First-principles data

Q: What does SevenNet-0+D3(BJ) (machine-learned potential) give for MoO<sub>8</sub>SiY<sub>2</sub> (I-4)?
A: The volume is 11.8 Å³ per atom.

Q: What does optB88-vdW give for Hf<sub>2</sub>Se (P6<sub>3</sub>/mmc)?
A: The volume is 21.2 Å³ per atom.

Task: estimate the PBEsol result for CaScZn<sub>4</sub> (Pmmm).
Answer: volume 18.3 Å³ per atom

Q: What does vdW-DF3-opt1 give for TaW<sub>3</sub> (P4/nmm)?
A: The volume is 16.2 Å³ per atom.

Task: estimate the PBEsol result for NiZn2 (P-3m1).
Answer: volume 12.4 Å³ per atom

Task: estimate the PBEsol result for Cd<sub>2</sub>HgS<sub>2</sub>Se (P1).
Answer: volume 22.6 Å³ per atom

Task: estimate the r2SCAN result for In<sub>5</sub>Mg<sub>3</sub>Pt<sub>4</sub> (P-43m).
Answer: volume 21.3 Å³ per atom

Task: estimate the PET-MAD-S 1.6+D3(BJ) (machine-learned potential) result for AlTe (C2/m).
Answer: volume 31.3 Å³ per atom

Task: estimate the HSE06 result for GePt<sub>2</sub>Si<sub>5</sub>Sr<sub>2</sub> (Amm2).
Answer: volume 18.7 Å³ per atom

Task: estimate the PBEsol result for F<sub>6</sub>SnZn (R-3) ((0001) in-plane biaxial strain of +1.5%).
Answer: volume 14.0 Å³ per atom
Experimentally, unstrained F6SnZn (R-3) has a volume of 13.55 Å³/atom (diffraction).

Q: What does r2SCAN+rVV10 give for MgTaF6 (Fm-3m)?
A: The volume is 15.3 Å³ per atom.

Task: estimate the EAM (force field) result for MoSi2-type AlAu<sub>2</sub> (I4/mmm) (-0.8% [110] uniaxial strain).
Answer: volume 17.4 Å³ per atom